Within SCAN, orthorhombic diantimony trisulfide is found to have a bulk modulus B of 28 GPa. Experimentally, it has a bulk modulus of 27.2 GPa (300 K, synchrotron powder XRD).
Within RPBE, PrFe4P12 (Im-3) (remark: 4f moments left out) is found to have a net spin moment of 0.00 Bohr magnetons per atom.
K2CuGa3Se6 (C2/c) (on the r2SCAN+rVV10 structure) was studied in DD-RSH-CAM with spin-orbit coupling, where its calculated smallest direct gap equals 3.14 eV.
Within HSEsol, CsYZnSe3 (Cmcm) is found to have a heat of formation of -1.63 eV per atom.
orthorhombic lanthanum rhodium oxide was studied in DFT (r2SCAN), where its heat of formation equals -2.37 eV per atom.
Within r2SCAN+D4, antiperovskite CMgNi3 is found to have a spin moment per Ni atom of 0.16 μ_B.
Within PBE0, spinel zinc chromite is found to have a static dielectric constant of 9.2.
Within rev-vdW-DF2, DyVO4 (I41/amd) is found to have a heat of formation of -3.20 eV per atom.